At the optB88-vdW level, gamma′-Ni₃Al [Pm-3m, #221] shows a spin moment of Ni of 0.26 μB. In experiments on it, the ordered moment is 0.075 μB (cubic Cu3Au type (L1_2), for Ni, magnetisation). At the RPBE level, alpha-NiS [P63/mmc] shows a spin moment of Ni of 0.68 μB. Experimentally, it has an ordered moment of 1.5 μB (for Ni, just below the first-order magnetic transition).